Computed values

C24H22Cu2I2N4 (space group P-1) | r2SCAN+rVV10 | C11 21.2 GPa | C12 7.8 GPa | C13 7.5 GPa | C22 25.1 GPa | C23 10.5 GPa | C33 40.6 GPa
Gd7YO12 (space group I2_12_12_1) | r2SCAN meta-GGA | effective hole mass parallel to a 6.1 m₀ | hole mass parallel to the c-axis 7.3 m₀ | hole effective mass along the b axis 18 m₀
SnSb7 (space group Pm) | r2SCAN+rVV10 | mean Bader charge on tin atoms 0.28 e | mean Bader charge on antimony atoms -0.04 e
Y3IrO7 (space group P2_1/m) | r2SCAN meta-GGA | largest magnetic moment from the spin density integrated over an atomic sphere 0.81 μ_B | energy of the lowest competing magnetic order relative to the lowest altermagnetic order -2.2 meV per magnetic atom
ZrAuGaSn (space group Pmmm) | r2SCAN meta-GGA | average volume of zirconium atoms by Bader partitioning 15.1 Å^3 | average volume of gold atoms by Bader partitioning 23.1 Å^3 | average volume of gallium atoms by Bader partitioning 17.8 Å^3 | average volume of tin atoms by Bader partitioning 21.1 Å^3
(C4H8N10)Cl2·2H2O (space group P-1) | r2SCAN+rVV10 | 2p-projected electron count per N site in the occupied bands 3.3 | normalized first moment of the occupied N 2p projected density of states about the VBM -5.43 eV | 3p-projected electron count per Cl site in the occupied bands 5.7 | normalized first moment of the occupied Cl 3p projected density of states about the VBM -0.87 eV
C7H8AgN5O3 (space group P-1) | HSE06 hybrid DFT | calculated minimum direct energy gap 3.32 eV | calculated band gap including spin-orbit coupling 3.29 eV
La3Co4Si4 (space group Immm) | r2SCAN meta-GGA | calculated band-gap energy 0.00 eV
Sc7GaS5 (space group Cmcm) | r2SCAN meta-GGA | mean Bader charge on scandium atoms 1.49 e | mean Bader charge on gallium atoms -2.16 e | mean Bader charge on sulfur atoms -1.65 e
LaAgHg (space group P-6m2) | r2SCAN meta-GGA | DOS(EF) (with SOC) 0.49 per eV per atom
GdTmAg2O4 (space group P-3m1) | r2SCAN meta-GGA | ΔHf -2.47 eV per atom
Sc4InGeC2 (space group P-6m2) | r2SCAN meta-GGA | average volume of scandium atoms by Bader partitioning 10.8 Å^3 | average volume of indium atoms by Bader partitioning 33.6 Å^3 | average volume of germanium atoms by Bader partitioning 28.5 Å^3 | average volume of carbon atoms by Bader partitioning 17.7 Å^3
CuAuAl2Te4 (space group I-4) | r2SCAN+rVV10 | ab-plane hole mass 0.61 m₀ | hole mass parallel to the c-axis 0.53 m₀
La2Pd3Zn4Ga (space group P-4m2) | r2SCAN meta-GGA | B0 92 GPa
CoU2O6 (space group P321) | r2SCAN+U | energy separation between the spin-up and spin-down valence band maxima 0.11 eV | width of the fully spin-polarized energy window above the CBM 0.02 eV
Sc4MnZn3 (space group P4/mmm) | r2SCAN meta-GGA | on-site magnetic moment m_Mn 3.86 μ_B
BaMnFeF7 (space group C2/c) | r2SCAN+U | density of states effective mass for electrons 31 m₀ | CB effective density of states at 300 K 4.3e+21 per cm³ | splitting between the lowest CB and the next like-spin CB 0.00 eV | opposite-spin CB edge relative to the overall CB minimum 3.11 eV | mh* 21 m₀ | hole DOS effective mass 9.1 m₀
PbCuTe2O7 (space group Pbcm) | r2SCAN meta-GGA | volume per atom 13.6 Å3/atom [measured: volume = 13.47 Å³/atom (296 K, diffraction)]
PdInGa5 (space group P4/mmm) | r2SCAN meta-GGA | DOS at the Fermi level 0.41 per eV per atom
TlGe3TaO9 (space group P-6c2) | r2SCAN meta-GGA | G-modulus 37.3 GPa | modulus of elasticity in tension 96.0 GPa | Poisson's ratio 0.29 | ρ 5.66 g/cm³ | bulk modulus 72.9 GPa | A^U 0.36
MgPd12Al3 (space group P4/mmm) | r2SCAN meta-GGA | ΔHf -0.57 eV per atom
AgMn2Te4 (space group Fd-3m) | r2SCAN+rVV10 | distance between the nearest silver and tellurium atoms 2.71 Å | distance between the nearest manganese and tellurium atoms 2.76 Å
KBiGeS3 (space group P2_1/m) | r2SCAN+rVV10 | density of states effective mass for electrons 1.0 m₀ | CB effective density of states at 300 K 2.5e+19 per cm³ | ΔE to next CB 0.24 eV | mh* 0.91 m₀ | hole DOS effective mass 3.1 m₀ | valence band effective density of states Nv at 300 K 1.4e+20 per cm³
Ni12Sn3Bi (space group P4/mmm) | r2SCAN meta-GGA | DOS at the Fermi level 0.27 per eV per atom
L10 VIr | r2SCAN meta-GGA | plasma frequency 5.13 eV | √⟨v_F²⟩ 4.23 ×10⁵ m/s | electrical resistivity times electron MFP 8.62 ×10⁻¹⁶ Ω m² | minimum plasma frequency 4.69 eV | Drude plasma energy (maximum over directions) 5.92 eV | electrical resistivity times electron mean free path (ρ·λ) for transport along the best axis 6.95 ×10⁻¹⁶ Ω m²
La2Zn6Ga3 (space group P-62m) | r2SCAN meta-GGA | distance between the nearest zinc and gallium atoms 2.51 Å | minimum Zn–Zn interatomic distance 2.51 Å | distance between the nearest lanthanum and gallium atoms 3.22 Å
C6H5HgN5S2 (space group C2/c) | r2SCAN+rVV10 | 5d-projected electron count per Hg site in the occupied bands 9.9 | normalized first moment of the occupied Hg 5d projected density of states about the VBM -5.79 eV | 2p-projected electron count per C site in the occupied bands 2.4 | normalized first moment of the occupied C 2p projected density of states about the VBM -4.96 eV | 2p-projected electron count per N site in the occupied bands 3.8 | normalized first moment of the occupied N 2p projected density of states about the VBM -3.93 eV
Ni8PtSi4B2 (space group I-42m) | r2SCAN meta-GGA | average volume of nickel atoms by Bader partitioning 10.2 Å^3 | average volume of platinum atoms by Bader partitioning 21.2 Å^3 | average volume of silicon atoms by Bader partitioning 10.2 Å^3 | average volume of boron atoms by Bader partitioning 7.0 Å^3
Sr2ZnAl7 (space group P-4m2) | r2SCAN meta-GGA | unscreened Drude ħω_p 4.15 eV | minimum unscreened plasma energy over polarizations 1.85 eV | lowest plasmon excitation energy 12.80 eV | solar energy absorption of an opaque layer 40 % | luminous transmittance of a 10 nm thick film 13 % | width of the photon-energy range with hyperbolic dispersion 0.00 eV
K2Au2ThTe4 (space group C2/m) | r2SCAN+rVV10 | average volume of potassium atoms by Bader partitioning 22.4 Å^3 | average volume of gold atoms by Bader partitioning 27.1 Å^3 | average volume of thorium atoms by Bader partitioning 22.7 Å^3 | average volume of tellurium atoms by Bader partitioning 42.4 Å^3
YPd4CuAl2 (space group R-3m) | r2SCAN meta-GGA | unscreened Drude ħω_p 5.46 eV | minimum unscreened plasma energy over polarizations 4.40 eV | lowest plasmon excitation energy 12.31 eV | −ε1/ε2 at 633 nm 0.93 | solar energy absorption of an opaque layer 32 % | luminous transmittance of a 10 nm thick film 39 %
CePd3In2 (space group Pnma) | r2SCAN meta-GGA | L* value 75 | CIELAB a* 3 | b* 1 | CIELAB chroma C* 3